With r2SCAN+rVV10, we obtain for rutile TiO2 with 2 Y for Ti and 1 O vacancy in 8 formula units (lowest arrangement found, (110) film clamped to the lattice of RuO2, space group Cm, the ideal rutile cell's axes a ≤ b) (remark: not checked against measurements; the rutile cell is partly reconstructed; for one orientation of the dopants) a lattice constant a of 4.610 Å, a lattice constant b of 4.873 Å, a lattice constant c of 3.112 Å, a volume per formula unit of 34.21 Å³ and a largest deviation of a cell angle from 90° of 11.9 degrees. With PBEsol, we obtain for anatase TiO2 with 2 Lu for Ti and 1 O vacancy in 16 formula units (lowest arrangement found, stress-free, space group P1, the ideal anatase cell's axes a ≤ b) (remark: not checked against measurements) a lattice constant a of 3.794 Å, a lattice constant b of 3.798 Å, a lattice constant c of 9.839 Å, a volume per formula unit of 35.45 Å³ and a largest deviation of a cell angle from 90° of 0.1 degrees. With LDA, we obtain for Er-substituted AlN in the layered hexagonal phase, kept flat, with Er at 4.17% cation-site occupancy (stress-free, one quasi-random Al46Er2N48 cell) (remark: not checked against measurements) a lattice constant a of 3.304 Å and a lattice constant c of 4.148 Å. With r2SCAN+rVV10, we obtain for wurtzite GaN doped with 8.33% La on the cation sites ((0001) film at +3% biaxial strain, one quasi-random Ga44La4N48 cell) (remark: not checked against measurements) a lattice constant a of 3.346 Å and a lattice constant c of 5.155 Å. With LDA, we obtain for a rutile TiO2 supercell (8 formula units) with 2 Y and 1 W substituting for Ti atoms (lowest arrangement found, stress-free, space group Imm2, the ideal rutile cell's axes a ≤ b) (remark: not checked against measurements) a lattice constant a of 4.707 Å, a lattice constant b of 4.707 Å, a lattice constant c of 3.122 Å, a volume per formula unit of 34.50 Å³ and a largest deviation of a cell angle from 90° of 3.9 degrees. With r2SCAN+rVV10, we obtain for NaCl-type GaN with 16.7% Mg and 16.7% Si substitution on the cation sublattice (stress-free, one quasi-random Ga32Mg8Si8N48 cell) (remark: not checked against measurements) a lattice constant a of 4.180 Å. Calculations on rock salt AlN with Sc on 8.33% of the cation sites (stress-free, one quasi-random Al44Sc4N48 cell) with r2SCAN+rVV10 yield a lattice constant a of 4.081 Å. Experiment gives LaNiPO (P4/nmm) a = 4.046, c = 8.1 Å (296 K, diffraction). With r²SCAN, we obtain for LaNiPO (P4/nmm) a lattice constant a of 4.012 Å and a lattice constant c of 8.232 Å.